{"formula": "Zn2SSe", "sg": "R3m", "case": "neutral Se vacancy (site 1 of 2), 32-atom cell", "xc": "HSE06@PBE", "calculated widest band gap in the vicinity of the Fermi level [eV]": 2.148, "calculated HOMO-LUMO energy gap ΔEHL [eV]": 2.148}
{"formula": "GaAlAs2", "sg": "P3m1", "case": "point defect Cd_Ga (site 3 of 3), substitution level 1/9", "xc": "DFT-PBE", "remark": "doubtful", "calculated widest band gap in the vicinity of the Fermi level [eV]": 0.732}
{"formula": "chalcopyrite magnesium silicon nitride", "sg": "I-42d", "xc": "DFT-PBEsol", "calculated widest band gap in the vicinity of the Fermi level [eV]": 3.363, "calculated HOMO-LUMO energy gap ΔEHL [eV]": 3.363, "measured": "MgSiN2 (wurtzite-type superstructure, orthorhombic, Pna21): band gap = 5.6 eV (powder, X-ray absorption and emission spectroscopy)"}
{"formula": "Si7Ge", "sg": "P-43m", "case": "point defect As_Ge, substitution level 1/4", "xc": "hybrid DFT (HSE06)", "calculated widest band gap in the vicinity of the Fermi level [eV]": 0.775, "calculated HOMO-LUMO energy gap ΔEHL [eV]": 0.000}
{"formula": "wakefieldite (yttrium orthovanadate)", "xc": "PBE0", "calculated widest band gap in the vicinity of the Fermi level [eV]": 5.182, "calculated HOMO-LUMO energy gap ΔEHL [eV]": 5.182, "measured": "band gap = 3.5 eV"}
{"formula": "scandium chloride", "sg": "R-3", "case": "point defect Se_Cl, doped at 1 in 24, biaxially strained by +1.5% in the (0001) plane", "xc": "r2SCANh", "remark": "doubtful", "calculated widest band gap in the vicinity of the Fermi level [eV]": 2.091}
{"formula": "In4AlSb5", "sg": "Cm", "case": "point defect Pb_In (site 1 of 4), substitution level 1/12", "xc": "r2SCAN+rVV10", "calculated widest band gap in the vicinity of the Fermi level [eV]": 0.263, "calculated HOMO-LUMO energy gap ΔEHL [eV]": 0.000}
{"formula": "corundum-type In2O3", "sg": "R-3c", "xc": "DFT-PBEsol", "calculated widest band gap in the vicinity of the Fermi level [eV]": 1.165, "calculated HOMO-LUMO energy gap ΔEHL [eV]": 1.165, "measured": "optical gap = 3.7 eV (corundum (α))"}